Computed values

Experiment gives InSb (F-43m) a volume of 33.85 Å³/atom (diffraction). With LAK, we obtain for InSb a V/N of 37.6 Å³ per atom. As measured, NbN (P-6m2) has a volume of 10.44 Å³/atom (diffraction). Calculations on WC-type NbN with DFT-PBEsol yield a V/N of 10.6 Å³ per atom.